Simulation summary

compound  space group  case  experiment  method  result
In2PAs(010)  Pmc21  film 21.9 angstroms in thickness  -  HLE17  ionization potential 6.1 eV
GeI2  R-3m  -  GeI2 (P-3m1): band gap 2.59 eV (optical measurement)  rev-vdW-DF2  calculated widest gap near the Fermi level 1.895 eV; calculated gap between filled and empty levels 1.895 eV